Calculated properties

DFT-LDA run on ZnIn2SiO6 in I4/m finished: volume = 10 Å³/atom
GGA-PBE run on FeB-type HfSi, [100] axis strained uniaxially by -0.5% finished: volume = 17 Å³/atom; vs experiment: unstrained HfSi (Pnma): volume 16.97 Å³/atom (diffraction)
DFT-LDA run on antiperovskite Ni2Fe2N in P4/mmm finished: density of states within about 0.2 eV of the Fermi level = 1.178 states/eV per atom, spin polarisation near the Fermi level = -44.47 %, largest spin moment on one atom = 2.098 μB
GGA-PBE run on PbGeSiN4 in Pm finished: mean distance from the Pb site to its 4 nearest neighbours = 2.141 Å